Computed values

Rb4CsI5 in Immm by TASK -> reciprocal of the direction-averaged inverse hole effective mass 1.737 m_e
Pb5S2Se3 in I4/mmm by r2SCAN50 -> theoretical energy gap 2.5 eV
SrBaRb2I6 in R3 by SCAN+rVV10 -> electron effective mass m* 0.36 m_e
Ca2Al2Se5 in P-3m1, +0.5% biaxial strain in the (0001) plane by r2SCAN+D3(BJ) -> frequency of the lowest Γ-point optical mode (negative values denote imaginary frequencies) 38.89 1/cm
clinopyroxene magnesium metagermanate by r2SCAN+D3(BJ) -> average high-frequency dielectric constant 3.167, isotropically averaged refractive index n(λ → ∞) 1.780; vs experimental value: MgGeO3 (phase not stated): refractive index 1.741 (at 589 nm, least principal value)
calcium gallate in Fd-3m by PET-MAD-S 1.6 (machine-learned potential) -> isotropic shear modulus μ (Hill approximation) 45.53 GPa, polycrystalline Young's modulus (Hill) 124.7 GPa, C11 184.7 GPa, C12 147.2 GPa, C44 81.13 GPa, max. Γ phonon freq. (computed cell) 704.6 1/cm
Cr4VTi in F-43m by DFT-LDA -> formation energy 0.0 eV per atom
In6CdZn2W3 in Fmmm by AM05 -> DOS within ~0.4 eV of EF 0.316 states/eV per atom
B4N2AsP in Pm, external pressure of 4.5 GPa by mTASK -> DOS within ~0.2 eV of EF 0.013 states/eV per atom
barium hexafluorostannate in R-3m by PET-MAD-S 1.6 (machine-learned potential) -> atomic volume 15 Å3/atom
Ag2MgGeO4 in I-4 by GGA-PBEsol -> frequency of the lowest Γ-point optical mode (negative values denote imaginary frequencies) 26.99 1/cm
MnRb2I5Br in I4mm by HSE03 -> DOS within ~0.2 eV of EF 0.237 states/eV per atom, degree of spin polarisation around EF 58.16 %, maximum local spin moment 3.983 μ_B
NaYSeTe in R3m, on the lattice of NaBiSeTe by r²SCAN -> average nearest-neighbor distance 3.023 angstrom, avg. NN distance at the Y site (6 neighbors) 3.011 angstrom
CuYOSe in P4/nmm by r2SCAN+rVV10 -> reciprocal of the direction-averaged inverse hole effective mass 0.648 m_e
LaCo2B2 in I4/mmm, -3% biaxial strain in the (001) plane, other dimensions held by MS2 -> DOS within ~0.2 eV of EF 0.436 states/eV per atom
CuFeN in P4/nmm, external pressure of 4 GPa by DFT-LDA -> DOS within ~0.2 eV of EF 1.020 states/eV per atom, degree of spin polarisation around EF -43.39 %, maximum local spin moment 2.043 μ_B
CdAg2SiSe3Te in Cm, biaxial ε∥ = -1.5%, (100) plane by HSE -> theoretical minimum direct band gap 1.248 eV, energy difference ΔE with respect to the unstrained lattice 2.798 meV per atom, average of the two in-plane principal stresses (tension taken as positive) -1.076 GPa
V4SiTe8 in F-43m by GGA-PBEsol -> DOS within ~0.4 eV of EF 0.544 states/eV per atom, degree of spin polarisation around EF -22.59 %, maximum local spin moment 1.026 μ_B
dicobalt carbide in Pnnm, biaxial ε∥ = -2.25%, (001) plane by HSE -> atomic volume 8 Å3/atom; vs experimental value: unstrained Co2C (Pnnm): volume 9.38 Å³/atom (diffraction)
ZnMg4S4Se in R3m by MACE-MPA-0 (machine-learned potential) -> isotropic shear modulus μ (Hill approximation) 20.52 GPa, polycrystalline Young's modulus (Hill) 54.84 GPa, C11 89.85 GPa, C12 43.09 GPa, C13 35.64 GPa, C33 93.93 GPa
PbCaTe2 in Cmmm by r2SCANh+SOC -> atomic volume 34 Å3/atom
Mg2AgZn3 in R-3m by PBEsol+D3 -> DOS within ~0.4 eV of EF 0.256 states/eV per atom
TiNbCN in P-6m2 by HSE -> DOS within ~0.2 eV of EF 0.332 states/eV per atom
CdK2SiO4 in I-4 by MACE-MPA-0 (machine-learned potential) (remark: doubtful: it relaxed to a cell whose proportions differ from the given one's by over 8%) -> C44 34.84 GPa, Hill-averaged Poisson ratio 0.334, polycrystalline P-wave velocity 4.823 km s⁻¹, isotropic aggregate VS 2.406 km s⁻¹, Debye temperature (elastic) 313.8 K